Simulation summary

formula	space group	system	experiment	method	remark	result
orthorhombic PbHgO₂	Pmma	-	-	PBE+D3	doubtful: it includes the strain energy of another functional's geometry	formation enthalpy -0.67 eV per atom
tetragonal NiCu₂Al₃	P4/mmm	-	-	DFT-PBEsol	-	a-axis length 2.953 Å; c 8.579 Å; mass per unit volume 5.920 g cm⁻³; average nearest-neighbor distance ⟨dNN⟩ 2.516 Å
ZrSnTe₄	-	two-dimensional crystal, -0.8% biaxial strain in its plane	-	PET-OMat-S (machine-learned potential)	-	strain-induced change in total energy 0.903 meV atom⁻¹; average in-plane stress (tensile positive) -0.379 N/m
tetragonal cesium perrhenate	I4₁/amd	-	CsReO4 (Pnma): formation enthalpy = -1076 kJ/mol, or -1.859 eV/atom (298 K)	MACE-MPA-0 (machine-learned potential)	-	formation enthalpy -2.07 eV per atom
Y4Sc3InN8	P2/m	+1% uniaxial strain along [001]	-	PET-MAD-S 1.6 (machine-learned potential)	-	cell volume per atom 13.2 Å³ per atom
trigonal Ti₄W₂CN	P-3m1	-	-	DFT (r2SCAN)	-	cell volume per atom 13.3 Å³ per atom
monoclinic Sr₂BiTaO₆	P2₁/c	-	-	MACE-MPA-0+D3(BJ) (machine-learned potential)	-	shear modulus (VRH average) 48.49 GPa; aggregate Young's modulus Y (VRH) 127.9 GPa; ν (Hill average) 0.319; longitudinal sound velocity vl (polycrystalline) 4.957 km s⁻¹; polycrystalline shear wave velocity 2.558 km s⁻¹; Debye temperature from elastic constants 347.2 K
orthorhombic InB₅N₃P₃	Amm2	-	-	r²SCAN+rVV10	-	CBM effective mass 0.17 m₀
tetragonal EuAu₃Ge	P4/nmm	-	-	PBE+U	-	cell volume per atom 22.6 Å³ per atom
cubic NiHf₂	Fm-3m	-	NiHf2 (I4/mcm): volume = 17.95 Å³/atom (diffraction)	DFT (r2SCAN)	-	cell volume per atom 19.7 Å³ per atom
hexagonal Ti₃TaNb₂C₆	P-6m2	-	-	DFT-PBEsol	-	density of states N(E) averaged over approximately EF ± 0.4 eV 0.432 states/eV per atom
hexagonal YAlN₂	P-6m2	-	-	DFT (LDA)	-	cell volume per atom 13.5 Å³ per atom
tetragonal ordered Zr₀.₅Ti₀.₅O₂	I-4m2	-	Zr0.5Ti0.5O2 (alloy, Pbcn): band gap = 3.65 eV (diffuse reflectance at room temperature)	GW (G0W0 from PBE)	-	calculated band gap 3.88 eV
rhombohedral AuAgAl	R3m	-	-	PET-OMAD-S (machine-learned potential)	-	cell volume per atom 16.4 Å³ per atom
monoclinic MgCu₂TiO₄	C2/m	+3% biaxial strain in the (100) plane, other dimensions held	-	DFT-PBE	-	CBM effective mass 1.03 m₀
NbAl5	P-3m1	-	-	PET-MAD-S 1.6 (machine-learned potential)	-	second-order elastic constant C44 13.96 GPa; ν (Hill average) 0.405; longitudinal sound velocity vl (polycrystalline) 5.715 km s⁻¹; polycrystalline shear wave velocity 2.287 km s⁻¹; Debye temperature from elastic constants 303.3 K
rhombohedral IrCo	R-3m	-0.75% biaxial strain in the (0001) plane	-	PW91	not the ground state	magnetic moment per atom 0.73 μ_B/atom
orthorhombic InBiGaAlSb₄	Aem2	-2% biaxial strain in the (100) plane	-	DFT (r2SCAN)	-	cell volume per atom 33.6 Å³ per atom
monoclinic TiNb₅W₂C₄	Pm	-0.8% uniaxial strain along [001]	-	DFT-PBEsol	-	a-axis length 4.857 Å; cell parameter along the b axis 3.064 Å; c 10.60 Å; mass per unit volume 9.775 g cm⁻³; average nearest-neighbor distance ⟨dNN⟩ 2.136 Å; minimum first-shell distance around Nb 2.154 Å
CaH₂O₂	-	two-dimensional crystal, +3% biaxial strain in its plane	-	DFT-PBEsol	without LO-TO splitting	highest Γ-point phonon frequency 3768 cm^-1
hexagonal platinum monobismuthide	P6₃/mmc	on the lattice of PtSn	-	DFT (r2SCAN)	-	average nearest-neighbor distance ⟨dNN⟩ 2.748 Å; mean bond length between the Bi site and its 6 nearest neighbours 2.755 Å
Sn3Si4C5Ge2	Cm	-	-	DFT-PBE	-	density of states N(E) averaged over approximately EF ± 0.4 eV 0.214 states/eV per atom
Bi5SbSe2Te7	P3m1	+0.5% biaxial strain in the (0001) plane	-	rVV10	-	strain-induced change in total energy 0.333 meV atom⁻¹; ⟨σ∥⟩ (tension positive) 0.311 GPa
monoclinic ordered Si₀.₂₅Ge₀.₇₅O₂	C2	+2% uniaxial strain along [100]	-	DFT-PBEsol	-	CBM effective mass 0.51 m₀
Hf2ZrS6	-	sheet, -1% biaxial strain in its plane	-	rev-vdW-DF2	-	harmonic average of the effective mass of holes over crystal directions 0.249 m₀
tetragonal KInTe₂	I4/mcm	-	-	DFT-PBEsol	-	calculated minimum direct band gap 1.137 eV
tetragonal Ca₄ZnO₅	I4/mmm	+1.5% uniaxial strain along [001]	-	PET-MAD-S 1.6+D3(BJ) (machine-learned potential)	-	strain-induced change in total energy 1.819 meV atom⁻¹; uniaxial stress σ (positive in tension) 2.934 GPa
body-centered cubic niobium metal	-	-	-	DFT-PBE	-	density of states N(E) averaged over approximately EF ± 0.2 eV 1.555 states/eV per atom; avg. Fermi velocity vF 5.477 10⁵ m/s
orthorhombic Ti₂N₂O	Cmc2₁	+1.2% shear strain between [100] and [001]	-	DFT (LDA)	-	strain-induced change in total energy 0.153 meV atom⁻¹; shearing stress (τ) 0.256 GPa
rhombohedral SnGeO₃	R32	-	-	MACE-MPA-0+D3(BJ) (machine-learned potential)	-	compression modulus 145 GPa
monoclinic Hf₂ZrTiN₄	P2/m	-2% biaxial strain in the (001) plane	-	PET-OMat-S (machine-learned potential)	-	cell volume per atom 11.1 Å³ per atom
TaNb3C2N2	Pmm2	-0.75% biaxial strain in the (100) plane	-	DFT-PBE	-	a-axis length 3.067 Å; cell parameter along the b axis 5.415 Å; c 5.222 Å; mass per unit volume 9.796 g cm⁻³; average nearest-neighbor distance ⟨dNN⟩ 2.203 Å; minimum first-shell distance around C 2.201 Å